First-principles data

| Formula | Space group | Functional | Result | experimental value |
|---|---|---|---|---|
| Cs2AgBiBr6 double perovskite | - | revTPSS | isotropic shear modulus 8.50 GPa; isotropic Young's modulus 22.6 GPa; isotropic Poisson's ratio 0.332; elastic constant C11 37.6 GPa; elastic constant C12 14.8 GPa; elastic constant C13 14.8 GPa | Young's modulus 22.6 GPa, C11 44.52 GPa (single crystal, inelastic X-ray scattering), C12 17.63 GPa (single crystal, inelastic X-ray scattering) |
| orthorhombic LaGaO3 | Pnma | HSE06 | bulk modulus 178 GPa | bulk modulus 172 GPa (isothermal equation of state from diffraction to 2.2 GPa) |